{"formula": "orthorhombic Cd2Hg3S3Se2", "sg": "Imm2", "xc": "DFT-r2SCAN", "volume [Å³ per atom]": 27.1}
{"formula": "rhombohedral MgBiO3", "sg": "R-3", "case": "-1% biaxial strain in the (10-10) plane", "xc": "r²SCAN+D4", "volume [Å³ per atom]": 13.2}
{"formula": "orthorhombic As4Se3O4", "sg": "Amm2", "xc": "DFT-r2SCAN", "volume [Å³ per atom]": 16.8}
{"formula": "tetragonal ordered Sn0.3Si0.7", "sg": "I-4m2", "case": "at 1 GPa", "xc": "DFT-PBEsol", "volume [Å³ per atom]": 23.4}
{"formula": "orthorhombic ordered Si0.5Ge0.125Sn0.375", "sg": "Cmm2", "xc": "DFT-HSE06", "volume [Å³ per atom]": 25.4}
{"formula": "SnSe2", "sg": "I-42d", "case": "-3% uniaxial strain along [110]", "xc": "DFT-PBEsol", "remark": "doubtful: it relaxed to a cell whose proportions differ from the given one's by over 8%", "volume [Å³ per atom]": 29.6, "measured": "unstrained SnSe2 (P-3m1): volume = 25.74 Å³/atom (diffraction)"}
{"formula": "KTaN2", "sg": "I-42d", "xc": "DFT-PBEsol", "volume [Å³ per atom]": 18.2}
{"formula": "trigonal Sn3MoS6Se2", "sg": "P3m1", "xc": "r²SCAN+rVV10", "volume [Å³ per atom]": 22.7}
{"formula": "cubic NaCdBi", "sg": "F-43m", "xc": "SOGGA", "volume [Å³ per atom]": 28.9}
{"formula": "tetragonal MoRu3Ge2", "sg": "P4/mmm", "xc": "DFT-HSE06", "volume [Å³ per atom]": 13.6}
{"formula": "orthorhombic Sc4AsSe3", "sg": "Cmmm", "case": "+3% biaxial strain in the (001) plane", "xc": "DFT (LDA)", "volume [Å³ per atom]": 20.0}
{"formula": "YWN3", "sg": "R3c", "xc": "rev-vdW-DF2", "volume [Å³ per atom]": 12.1}
{"formula": "D019 WCo3", "sg": "P63/mmc", "case": "-2% uniaxial strain along [0001]", "xc": "EAM (force field)", "volume [Å³ per atom]": 12.0, "measured": "unstrained WCo3 (P63/mmc): volume = 11.69 Å³/atom (diffraction)"}
{"formula": "In4GaP3Sb2", "sg": "R3m", "case": "at 4 GPa", "xc": "HISS", "volume [Å³ per atom]": 26.1}
{"formula": "monoclinic CdBiS2I", "sg": "C2/m", "xc": "PET-OMat-S (machine-learned potential)", "volume [Å³ per atom]": 28.2}
{"formula": "trigonal LaAgCdP2", "sg": "P3m1", "xc": "DFT-r2SCAN", "volume [Å³ per atom]": 22.5}
{"formula": "orthorhombic ordered W0.75Mo0.25", "sg": "Cmmm", "xc": "DFT-r2SCAN", "volume [Å³ per atom]": 15.8}
{"formula": "rhombohedral Zr2PdAl3", "sg": "R-3m", "xc": "r²SCAN+D3(BJ)", "volume [Å³ per atom]": 17.1}
{"formula": "GaPO4", "sg": "I-4", "case": "+0.5% uniaxial strain along [110]", "xc": "vdW-DF3-opt2", "volume [Å³ per atom]": 14.4, "measured": "unstrained GaPO4 (P3121): volume = 12.74 Å³/atom (293 K, diffraction)"}
{"formula": "rhombohedral Sr2OsGa", "sg": "R3m", "xc": "DFT-PBEsol", "volume [Å³ per atom]": 32.0}
{"formula": "tetragonal HfRuIr6", "sg": "P4/mmm", "xc": "SCAN", "volume [Å³ per atom]": 14.2}
{"formula": "tetragonal NaBaAgSnS4", "sg": "I-4", "case": "at 2 GPa", "xc": "DFT-r2SCAN", "volume [Å³ per atom]": 24.7}
{"formula": "Y2RuMg", "sg": "P4/mmm", "xc": "DFT-PBEsol", "volume [Å³ per atom]": 23.4}
{"formula": "monoclinic SnO2", "sg": "C2/m", "xc": "DFT-PBEsol", "volume [Å³ per atom]": 14.1, "measured": "SnO2 (P42/mnm): volume = 11.92 Å³/atom (diffraction)"}
{"formula": "tetragonal BePbSb2", "sg": "I-42d", "case": "-1% biaxial strain in the (100) plane", "xc": "r²SCAN+D3(BJ)", "volume [Å³ per atom]": 28.6}
{"formula": "tetragonal Hf2Si", "sg": "I4/mcm", "case": "+1.2% biaxial strain in the (001) plane", "xc": "BEEF-vdW", "volume [Å³ per atom]": 19.0}
{"formula": "monoclinic Sc3Hf2ZrP6", "sg": "C2/m", "xc": "DFT-HSE06", "volume [Å³ per atom]": 18.2}
{"formula": "monoclinic InGaAl2N3As", "sg": "Pm", "xc": "PET-MAD-S 1.6 (machine-learned potential)", "volume [Å³ per atom]": 14.2}
{"formula": "Br3F", "sg": "Cmc21", "xc": "rVV10", "volume [Å³ per atom]": 27.2}
{"formula": "Ta4ZnC2P", "sg": "P-6m2", "xc": "LAK", "volume [Å³ per atom]": 14.3}
{"formula": "orthorhombic Nb5Si", "sg": "Cmmm", "xc": "DFT-PBEsol", "volume [Å³ per atom]": 16.8}
{"formula": "trigonal KCu3Se2", "sg": "P-3m1", "xc": "DFT-r2SCAN", "remark": "doubtful: two programs disagree under PBEsol", "volume [Å³ per atom]": 25.4}